Calculated properties

Within PBEsol, CrFePt₂Ni₄ [Pmmm, no. 47] (remark: doubtful: it includes the strain energy of another functional's geometry) is found to have a formation energy of -0.13 eV per atom.
Within non-SCC DFTB (tight binding), SiC [Pmma, no. 51] is found to have a volume of 11.2 Å³ per atom. As measured, SiC (R3m) has a volume of 10.33 Å³/atom (diffraction).
Within LDA, Sn3P2 [Pn-3m] (on the lattice of Zn3P2) (remark: doubtful) is found to have a density of states within about 0.2 eV of the Fermi level of 0.335 states/eV per atom.
ZrSi [Cmmm] was studied in PBEsol, where its density equals 5.672 g/cm³, its mean distance to the nearest neighbour equals 2.735 Å, its lattice constant a equals 3.887 Å, its lattice constant b equals 4.670 Å, its lattice constant c equals 3.848 Å and its mean distance from the Zr site to its 12 nearest neighbours equals 2.933 Å. Experiment gives ZrSi (B27 orthorhombic, Pnma) a density of 5.56 g/cm³.
Within LAK, zincblende CdO (-1.5% (001) biaxial strain) (remark: doubtful: the differences between the cells may be largely numerical noise or rounding) is found to have a lowest optical phonon at the zone centre (negative if imaginary) of 343.0 cm⁻¹.
Within PET-OMAD-S (machine-learned potential), PNbC2 [P63mc] (remark: doubtful: it includes the strain energy of another functional's geometry) is found to have a formation energy of 0.26 eV per atom.
Within SevenNet-l3i5 (machine-learned potential), CuAu-ordered GaAs₀.₅P₀.₅ [P4̄m2, no. 115] (+3% (001) biaxial strain) is found to have a volume of 22.7 Å³ per atom.
Within r2SCAN, ZrMoN₂ [R3̄m, no. 166] is found to have a formation energy of -1.11 eV per atom.